First-principles data

[BLYP] CuBi2S4 (copper bismuth sulfide) in No. 12: D(E) averaged from about 0.4 eV below to about 0.4 eV above E_F = 0.462 states/eV per atom
[PBEsol] Cu-Ru-Nb-Ir compound Cu6Ru6NbIr3 in No. 156: heat of formation = 0.09 eV/atom
[PBEsol] Au-Sn compound AuSn2 in No. 15, Bi_Sn center, sublattice concentration 1/16: D(E) averaged from about 0.4 eV below to about 0.4 eV above E_F = 0.431 states/eV per atom
[PBEsol] Mn-Ni compound MnNi in No. 51: V/N = 10.3 A^3/atom; vs measured: MnNi (P4/mmm): volume 11.89 Å³/atom (diffraction)